Boltzmann equation in r2SCAN+rVV10 run on tetragonal MgBeTe2 (I-42d, #122) finished: Wigner coherence term as a fraction of the total lattice thermal conductivity at 300 K (r2SCAN, Boltzmann transport) = 0.73 %, ratio of κ_L in the most conductive direction to that in the least conductive at 300 K (Boltzmann transport, r²SCAN) = 1.13, lowest principal lattice thermal conductivity at 300 K from the phonon Boltzmann equation with r2SCAN force constants = 14.19 W/(m K), average phonon linewidth-to-frequency ratio at 300 K from the Boltzmann transport equation with r2SCAN = 0.49 %, direction-averaged lattice thermal conductivity κ_L at 300 K from dispersion-corrected r2SCAN = 15.38 W/(m K)
r²SCAN run on FeGe (C2/m) finished: E_form = 0.0 eV atom⁻¹
optB88-vdW run on tetradymite-type Sb2Te2Se (R-3m, #166) finished: volume = 32 Å³ per atom; vs measured: volume = 30.32 Å³/atom (302 K, diffraction)
r2SCAN+rVV10 run on trigonal La3Te2S (P-3m1, #164) finished: spectral bandwidth of optical hyperbolicity = 0.00 eV, metric chroma (C*) = 14, lightness L* = 51, redness (a*) = 12, b* = 8, smallest principal value of ħω_p = 3.61 eV
r2SCAN+rVV10 run on orthorhombic Ag2GeTeS2 (Cmc21, #36) finished: E_form = -0.2 eV atom⁻¹
r2SCAN, from the Fermi surface run on cubic WSi (P213, #198) finished: average plasma frequency ω_p = 4.12 eV
r²SCAN run on double perovskite La2ZnIrO6, (11-3) facet finished: surface energy = 1.3 J/m²
HSE06 run on monoclinic CsCuHfTe3 (P21/m, #11) finished: calculated smallest direct band-gap energy E_g,dir = 0.69 eV, bandgap calculated with spin–orbit coupling (SOC) = 0.51 eV
r2SCAN+rVV10 run on Ag2GeSeS2 (Cmc21), (100) surface finished: ionization potential = 5.8 eV
r²SCAN run on monoclinic Zr4Ga2S (C2/m, #12) finished: mass density = 6.52 g/cm^3, energy relative to competing phases = 30 meV atom⁻¹, cohesive energy = 5.44 eV atom⁻¹, density of states at the Fermi level = 0.69 per eV per atom
r²SCAN run on orthorhombic Mg3TaRh4 (Pmmm, #47) finished: frequency of the highest optical mode at q = 0 neglecting LO–TO splitting = 329 cm⁻¹, min. optical phonon freq. = 79 cm⁻¹, RMS phonon frequency = 202 cm⁻¹
r2SCAN0 run on trigonal barium zinc oxide (P3121, #152) finished: calculated band gap E_g = 5.0 eV
r²SCAN run on tetragonal Zn4O3S (I-42m, #121) finished: volume = 13 Å³ per atom
r2SCAN+U+rVV10 run on rhombohedral Mn3WO6 (R-3, #148) finished: modulus of elasticity in shear = 49 GPa, tensile modulus = 131 GPa
r²SCAN run on cubic zirconium (Fm-3m, #225), (100) facet finished: surface energy = 1.5 J/m²; vs measured: Zr (α (hcp), P63/mmc): mean surface energy = 1.9 J/m²
r²SCAN run on rhombohedral Na9ScMo6O24 (R-3, #148), (10-11) facet finished: surface energy = 0.5 J/m²
r²SCAN run on ErYAl2O6 (Pmc21) (remark: 4f levels left out) finished: calculated band gap E_g = 6.4 eV
r2SCAN+rVV10 run on monoclinic PtAu2Sn4 (C2/m, #12) finished: calculated band gap E_g = 0.0 eV
Boltzmann equation in r2SCAN run on hexagonal SrAl9ZrO15(BO3) (P63, #173) finished: Wigner coherence term as a fraction of the total lattice thermal conductivity at 300 K (r2SCAN, Boltzmann transport) = 14.45 %, ratio of κ_L in the most conductive direction to that in the least conductive at 300 K (Boltzmann transport, r²SCAN) = 1.56, lowest principal lattice thermal conductivity at 300 K from the phonon Boltzmann equation with r2SCAN force constants = 5.99 W/(m K), mean fractional phonon linewidth ⟨Γ/ω⟩ at T = 300 K from r²SCAN = 1.1 %, avg. lattice thermal conductivity (LTC) at 300 K with the r2SCAN meta-GGA = 7.11 W/(m K)
r²SCAN run on orthorhombic Tb6RhCd5 (Immm, #71) finished: volume = 25 Å³ per atom
an independent-particle absorption spectrum with spin-orbit coupling (r2SCAN, with HSE06's shift) run on triclinic Pb4La2O7 (P-1, #2), gap: HSE06, wavelength: 589, thickness: 500 finished: calculated SOC-included offset of the absorption edge above E_g = 0.04 eV, refractive index at 589 nm including spin-orbit coupling = 2.32, Δn (589 nm, with SOC) = 0.112
HSE06, on the structure from r2SCAN+U+rVV10 run on orthorhombic MnMoTeO6 (P21212, #18) finished: high-frequency relative permittivity = 4.33
r2SCAN+rVV10 run on tetragonal AgAlSnS4 (I-4, #82) finished: mass density = 3.84 g/cm^3, energy relative to competing phases = 39 meV atom⁻¹, cohesive energy = 3.94 eV atom⁻¹
r²SCAN run on monoclinic CaSc2Te4 (C2/m, #12) finished: volume = 32 Å³ per atom
the Bethe-Salpeter equation for an X-ray absorption spectrum (on r2SCAN's bands) run on rhombohedral lithium hexafluoroarsenate(V) (R-3, #148) finished: BSE-calculated cross-section σ at the first peak of the fluorine K-edge NEXAFS spectrum = 2.01 Mb
r2SCAN+rVV10 run on orthorhombic samarium(III) metaphosphate (C2221, #20) finished: bulk modulus B = 82 GPa
r²SCAN run on cubic YPd3Se4 (Pm-3n, #223), (211) facet finished: surface energy = 0.7 J/m²
BSE on r2SCAN run on CsNaF2 (P4/nmm) finished: F K-edge XLD = 2.15 Mb, BSE core-exciton binding energy of the first F K-edge peak = 0.8 eV
r²SCAN run on monoclinic dicalcium germanate (P21/c, #14) finished: volume = 13 Å³ per atom; vs measured: Ca2GeO4 (Pnma): volume = 14.46 Å³/atom (295 K, diffraction)
r²SCAN run on rhombohedral Sc3InS6 (R3, #146) finished: mass density = 3.42 g/cm^3, energy relative to competing phases = 44 meV atom⁻¹, cohesive energy = 5.00 eV atom⁻¹
r²SCAN run on trigonal Mg3Au2Ga (P-3m1, #164) finished: mass density = 8.37 g/cm^3, cohesive energy = 2.92 eV atom⁻¹, density of states at the Fermi level = 0.295 per eV per atom
HSE06 run on tetragonal silicon(IV) sulfide finished: net magnetic moment μ = 0.0 μB per atom